SeTeW, two-dimensional structure / PET-OMat-S+D3(BJ) (machine-learned potential) / formation energy: -0.17 eV/atom
Ba2Sb (I4/mmm) / r²SCAN / density of states within about 0.4 eV of the Fermi level: 0.550 states/eV per atom
TiS2, sheet, two layers, turned 180°, S over S / PBE+D3(BJ) / lattice constant a: 3.362 Å / mean distance to the nearest neighbour: 2.411 Å / height between the outermost atoms: 8.993 Å / spacing of the two layers' centres: 6.124 Å
tungsten sulfide WS2, two-dimensional structure, two monolayers stacked with a 180° twist, sulfur above tungsten / LDA (VWN) / calculated band gap: 1.38 eV
ordered Si0.5Ge0.5S2 (Pccm), SL with (m, n) = (1, 1) / r2SCAN+rVV10 / hole mass (harmonic mean over directions): 1.751 m_e
ordered Na2Si0.5Ge0.5O3 (Cm), SL with (m, n) = (1, 1) / MACE-MPA-0 (machine-learned potential) / formation energy: -2.21 eV/atom
Co-Ta compound CoTa2 (Fm-3m) / SevenNet-0 (machine-learned potential) / volume: 17.2 Å³/atom; vs measured: CoTa2 (I4/mcm): volume = 15.49 Å³/atom (diffraction)
ordered Mg0.25Zn0.25Cd0.5O (P-4m2), SL with (m, n) = (1, 1) / r²SCAN / calculated band gap: 0.79 eV